DFT results

We ran DFT-LDA on 1T-Gd2CCl2 and found that its magnetic moment is 2.80 Bohr magnetons per atom. When V3S5Se (space group P3m1) (on the lattice of Mo3S5Se) is calculated with HSE06+D3(BJ), the magnetic moment is 0.33 Bohr magnetons per atom. We ran DFT (PBEsol) on hexagonal Gd2O3 (space group P-3m1) (-2.4% biaxial strain in the (10-10) plane) and found that its magnetic moment is 2.80 Bohr magnetons per atom. When VInF3 (space group Pm-3m) (-2% biaxial strain in the (111) plane) is calculated with DFT (r2SCAN), the magnetic moment is 0.00 Bohr magnetons per atom. We ran hybrid DFT (HSE06) on AgMn2GaTe4 (space group I-42m) (on the lattice of AgMn2InTe4) and found that its magnetic moment is 0.00 Bohr magnetons per atom. When BaVO2H (space group P4/mmm) is calculated with DFT (PBEsol), the magnetic moment is 0.37 Bohr magnetons per atom. Experiment gives unstrained MnFe2Si (Fm-3m) a saturation moment per atom of 0.575 μB (saturation magnetization). We ran DFT (PBEsol) on MnFe2Si (space group Fm-3m) (+3.6% shear strain between [110] and [001]) and found that its magnetic moment is 0.75 Bohr magnetons per atom. When MgSc3Mn2 (space group P4/mmm) (on the lattice of MgSc3Ru2) is calculated with PBEsol+SOC, the magnetic moment is 0.52 Bohr magnetons per atom. We ran r2SCAN+D4 on Cu2SiO4 (space group I-42d) (+0.8% biaxial strain in the (001) plane) and found that its magnetic moment is 0.29 Bohr magnetons per atom. When Ta2Al5Co (space group Cmmm) is calculated with LAK (remark: not the ground state), the magnetic moment is 0.39 Bohr magnetons per atom. When V4I3Br5 (space group Cm) is calculated with r2SCAN+rVV10 (remark: not the ground state), the magnetic moment is 1.00 Bohr magnetons per atom. We ran TM on Ca2CoPt3 (space group C2/m) and found that its magnetic moment is 0.00 Bohr magnetons per atom. When Ba2SrMn2O8 (space group R-3m) (+1.5% biaxial strain in the (0001) plane) is calculated with DFT (PBEsol), the magnetic moment is 0.31 Bohr magnetons per atom. We ran PBEsol+SOC on CrAg8 (space group I4/mmm) and found that its magnetic moment is 0.49 Bohr magnetons per atom. We ran r2SCAN+SOC on CoNiAgIr (space group Pmm2) and found that its magnetic moment is 0.89 Bohr magnetons per atom. We ran AM05 on SrNiP (space group P-6m2) (on the lattice of SrPtP) (remark: doubtful) and found that its magnetic moment is 0.00 Bohr magnetons per atom. We ran hybrid DFT (HSE06) on CoPd5 (space group P-62m) (+1.5% biaxial strain in the (10-10) plane) (remark: doubtful: the cells may be in different spin or electronic states, so their differences needn't come from the stated change) and found that its magnetic moment is 0.66 Bohr magnetons per atom. When MnTe2 (space group P-3m1) is calculated with rVV10+SOC, the magnetic moment is 1.03 Bohr magnetons per atom. In experiments on LaFeO3 (orthorhombic perovskite, Pnma), the saturation moment per atom is 0.0088 μB (single crystal, in a saturating field, weak ferromagnetic moment of canted antiferromagnet). When cubic LaFeO3 (space group Pm-3m) is calculated with r2SCAN+SOC, the magnetic moment is 0.83 Bohr magnetons per atom. When Mn2PtNi9 (space group P-3m1) is calculated with hybrid DFT (HSE06), the magnetic moment is 1.40 Bohr magnetons per atom. When SrGdO4 (space group Cm) (on the lattice of SrLaO4) is calculated with TM (remark: doubtful: the cells may be in different spin or electronic states, so their differences needn't come from the stated change), the magnetic moment is 1.00 Bohr magnetons per atom. When TaNb2Co6Ga3 (space group Immm) is calculated with DFT (PBEsol), the magnetic moment is 0.50 Bohr magnetons per atom. When NbV2Fe3Ir3Ni3 (space group P-1) is calculated with DFT (PBEsol) (remark: doubtful), the magnetic moment is 0.39 Bohr magnetons per atom. When Mn2GaGe (space group Fm-3m) is calculated with PBEsol+SOC, the magnetic moment is 1.45 Bohr magnetons per atom. As measured, unstrained MnCu2Al (Fm-3m) has a saturation moment per atom of 0.9 μB (single crystal, 4 K, vibrating sample magnetometer). When MnCu2Al (space group Fm-3m) (on the lattice of MnNi2Al) is calculated with r2SCAN+SOC, the magnetic moment is 0.92 Bohr magnetons per atom. When EuAl2GaSi (space group I4mm) is calculated with hybrid DFT (HSE06), the magnetic moment is 1.42 Bohr magnetons per atom. When CuV2O6 (space group P-1) is calculated with PBEsol+U+SOC, the magnetic moment is 0.11 Bohr magnetons per atom. When MnWB4 (space group Immm) is calculated with OFR2, the magnetic moment is 0.51 Bohr magnetons per atom. We ran DFT (PBEsol) on Ru4S3OCl4 (space group P3m1) and found that its magnetic moment is 0.00 Bohr magnetons per atom. When YRhCoP2 (space group I-4m2) is calculated with DFT-LDA (remark: not the ground state), the magnetic moment is 0.00 Bohr magnetons per atom. In experiments on VPt3 (Pm-3m), the saturation moment per atom is 0.0253 μB (Cu3Au type, atomically ordered). We ran MN15-L on VPt3 (space group Pm-3m) (remark: doubtful) and found that its magnetic moment is 0.36 Bohr magnetons per atom. When Sr2MnO2Cl2 (space group I4/mmm) is calculated with optB86b-vdW, the magnetic moment is 0.66 Bohr magnetons per atom.